First-principles data

trigonal In6P3As2Sb (P3m1); DFT-PBEsol; volume 27.8 Å³ per atom
β-Cu2As2O7; DFT-PBEsol (remark: not the ground state); density of states within about 0.4 eV of the Fermi level 0.193 states/eV per atom; spin polarisation near the Fermi level -5.75 %; largest spin moment on one atom 0.564 μB
monoclinic In2GaAs3 (Cc); DFT-PBE; formation energy -0.27 eV per atom
orthorhombic InSbS4 (Cmmm), at 8 GPa; DFT-PBEsol; volume 21.2 Å³ per atom
tetragonal TaMoN (P4/nmm); SCAN; computed band gap 0.00 eV
rhombohedral KCrSe2 (R-3m), +1% biaxial strain in the (0001) plane; MACE-MPA-0 (machine-learned potential); energy relative to the unstrained cell 1.434 meV/atom; mean in-plane stress, positive in tension 0.950 GPa
monoclinic SnMo3Te8 (Pm); vdW-DF-cx (remark: doubtful: it includes the strain energy of another functional's geometry); formation energy -0.11 eV per atom
Al4TeSe2S, isolated sheet, +1% uniaxial strain in its plane, at right angles to a shortest lattice vector; PBE0@PBE (remark: doubtful); ionization potential 6.09 eV
Ge5Si3 (P3m1); MACE-MPA-0 (machine-learned potential); volume 22.2 Å³ per atom
monoclinic Al6PAs5 (Pm), -1.5% biaxial strain in the (001) plane; rSCAN; hole mass (harmonic mean over directions) 0.286 m_e
rhombohedral CuGaS2 (R-3m), +3% biaxial strain in the (0001) plane, other dimensions held; DFT-r2SCAN; density of states within about 0.2 eV of the Fermi level 0.304 states/eV per atom; mean Fermi velocity 3.727 10⁵ m/s; energy relative to the unstrained cell 20.25 meV/atom; mean in-plane stress, positive in tension 6.526 GPa
orthorhombic Bi2MoO6 (Cmce), at 4 GPa; MACE-MPA-0 (machine-learned potential); volume 13.6 Å³ per atom [observed: Bi2MoO6 (Pca21) at ambient pressure: volume = 13.62 Å³/atom (diffraction)]
tetragonal PbHgSTe (P4/mmm); PET-MAD-S 1.6 (machine-learned potential); volume 28.2 Å³ per atom
tetragonal LuNi2B2C (I4/mmm); rSCAN; volume 10.4 Å³ per atom
trigonal Si2SeCTe5 (P3m1); HSEsol; computed band gap 0.00 eV
ilmenite-type CdSnO3, +3% biaxial strain in the (11-20) plane; DFT-PBEsol; mean in-plane stress, positive in tension 5.560 GPa
CdI2-type MgI2 (P-3m1), -1.6% biaxial strain in the (0001) plane; GW (G0W0 from PBE); computed band gap 5.19 eV
tetragonal LaAgHf2O6 (P4/mmm); MACE-MPA-0 (machine-learned potential); bulk modulus 181 GPa
SnZrS4, isolated sheet; revPBE; electron affinity 6.10 eV
NaLi2Te3 (P-62m); DFT (LDA); formation energy -0.71 eV per atom
tetragonal HfZrO4 (P-4m2); PBE0@PBE; computed smallest direct gap 7.095 eV
triclinic TiGeSi2N4O2 (P1), -2.4% uniaxial strain along [010]; DFT-PBEsol; longest distance from O to its first shell of neighbours 1.791 Å; mean transverse strain 0.714 %
WC-type NbN, +1.5% biaxial strain in the (0001) plane; DFT-PBEsol; lowest optical phonon at the zone centre (negative if imaginary) 505.3 cm⁻¹
hexagonal WMoSe4 (P-6m2), at 4.5 GPa; GW (G0W0 from PBE); computed smallest direct gap 1.916 eV [observed: WMoSe4 (alloy, P63/mmc) at ambient pressure: smallest direct gap = 1.56 eV (optical absorption at room temperature)]
mawbyite (H2PbFe2As2O10), -3% biaxial strain in the (100) plane; PET-OMat-S (machine-learned potential); volume 11.6 Å³ per atom [observed: unstrained H2PbFe2As2O10 (C2/m): volume = 11.50 Å³/atom (diffraction)]
monoclinic NaLi3H8N4 (C2), at 1.5 GPa; DFT-PBEsol; mean electron effective mass 0.52 electron masses
monoclinic NbSe2Br2 (C2/m), +2.4% biaxial strain in the (001) plane; DFT (LDA); computed smallest direct gap 0.635 eV
trigonal Ge2SbGaTe5 (P3m1); DFT (LDA); density of states within about 0.2 eV of the Fermi level 0.299 states/eV per atom
tetragonal ZrAu2 (I4/mmm); PET-OMAD-S (machine-learned potential); volume 18.2 Å³ per atom
cubic PbTiO3 (Pm-3m); DFT (LDA) (remark: without LO-TO splitting); highest zone-center phonon frequency 508 cm⁻¹ [observed: PbTiO3 (tetragonal perovskite, P4mm): highest zone-centre phonon = 626.8 cm⁻¹ (ceramic, 300 K, unpolarised Raman)]
CuAu-ordered GaAlN2, -1% uniaxial strain along [001]; WC; computed band gap 2.82 eV
orthorhombic Cu2Ga2HfSnO8 (Imm2), on the lattice of Cu2In2HfSnO8; DFT-r2SCAN; computed band gap 0.00 eV